{"formula": "Co3Fe", "sg": "C2/m", "xc": "MACE-MPA-0 (machine-learned potential)", "remark": "without LO-TO splitting", "ω_max(Γ) [1/cm]": 221}
{"formula": "lanthanum oxyfluoride", "sg": "R-3m, #166", "case": "on the lattice of YOF", "xc": "GGA-PBEsol", "remark": "without LO-TO splitting", "ω_max(Γ) [1/cm]": 541}
{"formula": "AlRe3", "sg": "Fm-3m, #225", "xc": "GGA-PBEsol", "remark": "without LO-TO splitting", "ω_max(Γ) [1/cm]": 329}
{"formula": "MnFeNi2P2", "sg": "Pmn21", "xc": "PET-OMat-S (machine-learned potential)", "remark": "without LO-TO splitting", "ω_max(Γ) [1/cm]": 420}
{"formula": "hcp Al", "sg": "P63/mmc", "case": "+0.5% biaxial strain in the (0001) plane", "xc": "rVV10", "remark": "without LO-TO splitting", "ω_max(Γ) [1/cm]": 310}
{"formula": "ZnO", "sg": "F-43m", "case": "+1.5% biaxial strain in the (111) plane", "xc": "GGA-PBEsol", "remark": "without LO-TO splitting", "ω_max(Γ) [1/cm]": 371, "measured": "ZnO (P63mc): highest zone-centre phonon 552 cm⁻¹ (the silent B1 mode, at 10 K, by inelastic neutron scattering, on a single crystal)"}
{"formula": "SiGe", "sg": "P3m1, #156", "xc": "GGA-PBEsol", "remark": "without LO-TO splitting", "ω_max(Γ) [1/cm]": 476, "measured": "Si0.5Ge0.5 (diamond-type random alloy, Fd-3m): highest zone-centre phonon 490 cm⁻¹ (film, 300 K, Raman scattering)"}
{"formula": "InAsAl2N4", "sg": "P-42m, #111", "xc": "GGA-PBEsol", "remark": "without LO-TO splitting", "ω_max(Γ) [1/cm]": 639}
{"formula": "La4LiGaO8", "sg": "C2/m, #12", "xc": "SevenNet-0+D3(BJ) (machine-learned potential)", "remark": "without LO-TO splitting", "ω_max(Γ) [1/cm]": 640}
{"formula": "In4Al2N3As3", "sg": "Pmm2, #25", "xc": "PET-OMAD-S (machine-learned potential)", "remark": "without LO-TO splitting", "ω_max(Γ) [1/cm]": 511}
{"formula": "ZrGa2-type TiAl2", "case": "+2.4% uniaxial strain along [100]", "xc": "PET-OMat-S (machine-learned potential)", "remark": "without LO-TO splitting", "ω_max(Γ) [1/cm]": 346}
{"formula": "hcp Re", "sg": "P63/mmc", "xc": "r²SCAN", "remark": "without LO-TO splitting", "ω_max(Γ) [1/cm]": 114}